DFT results

crystal, space group, system, functional, remark, result, observed
Pd1 Sc1 Si1, P-6m2, -, vdW-DF, -, volume per atom 17.5 Å³ per atom, -
C1 N2 Nb2 Ti1, I4mm, -, PBEsol, -, lowest zone-centre optic mode frequency (negative when imaginary) 162.8 cm⁻¹, -
Sn3SSeTe, Cm, -, r2SCAN, -, maximum zone-centre phonon frequency ω_max of the modelled cell 203.9 cm⁻¹, -
K1 S2 Sb1, C2/c, uniaxial [010] strain of +0.75%, B1WC, -, theoretical smallest valence-to-conduction band gap at the same k-point 2.477 eV, "unstrained K1 S2 Sb1 (C2/c): band gap 1.67 eV (polycrystal, 300 K, database entry flagged as not calculated)"
Al1 Ir1 Rh1 Ta1, I-4m2, -, r2SCAN, -, unit-cell edge length a 4.053 Å; lattice constant c 7.232 Å; mass per unit volume 14.06 g/cm^3; mean nearest-neighbour (NN) spacing 2.716 Å, -
NaAlPH, P63mc, at 2.5 GPa, PBEsol, -, lowest zone-centre optic mode frequency (negative when imaginary) 92.46 cm⁻¹; mean clamped-ion dielectric constant 6.111; directionally averaged long-wavelength refractive index 2.472; extraordinary minus ordinary refractive index -0.382, -
Cu1 Rh1 Y1 Zn1, F-43m, -, PBEsol, -, C44 5.94 GPa; Poisson's ratio from the Hill-averaged bulk and shear moduli 0.481; longitudinal wave velocity of the polycrystalline aggregate 3.870 km s⁻¹; polycrystalline shear wave velocity 0.735 km s⁻¹; Debye temperature from elastic wave velocities 98.83 K, -
S1 Sn6 Te5, P-3m1, pressurized to 1 GPa, LC-ωPBE, -, theoretical smallest valence-to-conduction band gap at the same k-point 3.606 eV, -
Ge1 Hf1 O4, Cmmm, -, LDA, -, electron band mass 0.34 mₑ, -
La4 O4 Pb3 Sn1, I4mm, -, BEEF-vdW, -, volume per atom 24.8 Å³ per atom, -
As2 Ba1 Ru1 Ta1, I-4m2, -, PBEsol+DMFT, -, highest long-lived on-site d-electron moment in the paramagnetic (PM) phase 0.141 μ_B; maximum short-time (τ = 0) d-shell moment 1.517 μ_B; quasiparticle mass renormalisation 1.099, -
Nb1 P2 Sc1, R-3m, -, HSE06, -, theoretical energy band gap 0.00 eV, -
Hf1 Ir4 Ti3 Y2, C222, uniaxial [100] strain of -0.8%, HSE06, -, theoretical energy band gap 0.00 eV, -
Ba1 Cd1 In3, I-4m2, -, PBEsol, -, theoretical energy band gap 0.00 eV, -
Ba2Mg3Si, R-3m, -, HSE06, -, electronic DOS in a window of about ±0.2 eV centered on the Fermi energy 0.566 states/eV per atom; arithmetic mean of the Voigt and Reuss shear moduli 20.51 GPa; E_VRH 50.16 GPa; C11 59.63 GPa; C12 21.38 GPa; C13 14.45 GPa, -
Ga1 Ti3 Zn2, P4/mmm, (001) in-plane biaxial strain of +0.75%, r2SCAN, -, out-of-plane strain normal to (001) -1.002 %, -
Co2 Hf3 In3, P-62m, -, MACE-MPA-0 (machine-learned potential), -, C44 66.15 GPa; Poisson's ratio from the Hill-averaged bulk and shear moduli 0.298; longitudinal wave velocity of the polycrystalline aggregate 4.206 km s⁻¹; polycrystalline shear wave velocity 2.258 km s⁻¹; Debye temperature from elastic wave velocities 283.8 K, -
RbNaCdO2, C2/m, -, B3LYP, -, volume per atom 18.6 Å³ per atom, -
Cu1 Ge2 La1 Mn1, I-4m2, -, PBEsol+SOC, -, electronic DOS in a window of about ±0.2 eV centered on the Fermi energy 0.514 states/eV per atom; maximum site-projected spin moment 3.142 μ_B; largest orbital moment magnitude on any atom 0.012 μ_B, -
In2 Ir1, C2/m, (001) in-plane biaxial strain of +1.5%, PBEsol, -, lowest zone-centre optic mode frequency (negative when imaginary) 83.44 cm⁻¹, -
ZnSiSe3, R-3, -, r²SCAN+D3(BJ)-ATM, doubtful: it includes the strain energy of another functional's geometry, formation energy from the elements -0.45 eV/atom, -
Ag2 Al1 Sr1, R-3m, -, optB88-vdW, -, electronic DOS in a window of about ±0.2 eV centered on the Fermi energy 0.539 states/eV per atom; mean Fermi velocity ⟨vF⟩ 6.813 10⁵ m/s, -
C2 Ge1 Si1, P-4m2, (001) in-plane biaxial strain of +2.4%, TM, -, strain energy per atom 11.95 meV per atom; mean in-plane normal stress in the tension-positive convention 8.233 GPa, -
Cl3 Si1, R-3, pressurized to 4 GPa, optPBE-vdW, without LO-TO splitting, top zone-centre optical mode 622 cm⁻¹, -
cubic perovskite CaFeO3, Pm-3m, -, HSE06, without LO-TO splitting, top zone-centre optical mode 607 cm⁻¹, -
Mo1 Rh1 Ta2, P4/mmm, -, optB88-vdW, -, electronic DOS in a window of about ±0.2 eV centered on the Fermi energy 0.697 states/eV per atom; mean Fermi velocity ⟨vF⟩ 4.229 10⁵ m/s, -
Ca1 Ga3 Li1 Ru1, R3m, (0001) in-plane biaxial strain of +0.75%, OFR2, -, electronic DOS in a window of about ±0.2 eV centered on the Fermi energy 0.622 states/eV per atom, -
Pb3 Se1 Te2, P-3m1, -, r2SCAN, -, volume per atom 33.0 Å³ per atom, -
Al1 Ba1 Ga1 S4, P4/nbm, -, PBEsol, without LO-TO splitting, top zone-centre optical mode 472 cm⁻¹, -
Li1 Lu2 O6 Ru1, P21/c, -, r2SCAN, doubtful, hole effective mass (harmonic mean over directions) 2.141 mₑ, -
S1 Se1 Te2 W2, Pm, -, optB88-vdW, -, hole effective mass (harmonic mean over directions) 0.793 mₑ; WSTe–WSeTe mixing energy (R3m endmembers as reference) -3.071 meV per atom, -
Mn4Pd3Cu, P4/mmm, -, HISS, not the ground state, net magnetic moment μ 2.38 Bohr magnetons per atom, -